DFT results

| Compound | Symmetry | Method | Volume [Å³ per atom] | expt. |
|---|---|---|---|---|
| monoclinic Br5 Co1 F1 Sn1 | #4 | DFT-r2SCAN | 29.3 | - |
| hexagonal magnesium carbodiimide | #194 | DFT-r2SCAN | 10.9 | - |
| orthorhombic Cr1 K1 O4 Tl2 | #44 | r2SCAN+U | 19.9 | - |
| LuInO3 | R3c | DFT-HSE06 | 13.2 | - |
| hexagonal F3 Li1 V1 | #182 | r2SCAN+U | 11.2 | - |
| cubic dilithium chromate | #227 | DFT-PBEsol | 9.7 | Li2CrO4 (R-3): volume 12.68 Å³/atom (diffraction) |
| RbReNCl5 | I4/mmm | r2SCAN+rVV10 | 30.4 | - |
| CsNiO2 | Pna21 | r2SCAN+U | 17.7 | - |